According to TASK, GaAl₃P₃As (space group R3m, rhombohedral) has a theoretical lowest direct bandgap of 2.175 eV. According to HSE06+D3, Zr₅SSe₉ (space group P3m1, trigonal) (at 3 GPa) has a theoretical lowest direct bandgap of 1.424 eV. According to r2SCAN, Mg₃V₂O₈ (space group Cmce, orthorhombic) has a theoretical lowest direct bandgap of 3.659 eV. As measured, Mg3V2O8 (Cmce) has an optical gap of 3.85 eV (fundamental absorption boundary, optical absorption). At the HSE06+D3 level, C4H9NO4S (space group Pc) shows a theoretical lowest direct bandgap of 5.782 eV. According to HSE06, MgZn2O3 (space group P3m1) has a theoretical lowest direct bandgap of 2.965 eV. As measured, MgZn2O3 (alloy, P63mc) has a band gap of 3.99 eV (film, optical transmission). According to HSE06+D3(BJ), AlSe₂ (space group P1, triclinic) has a theoretical lowest direct bandgap of 2.216 eV. According to GW (G0W0@HSE06), GaNbF₈ (space group Cmmm, orthorhombic) has a theoretical lowest direct bandgap of 8.174 eV. According to LDA+U, C8H4Cr2S8P2 (space group Cmce) has a theoretical lowest direct bandgap of 1.217 eV.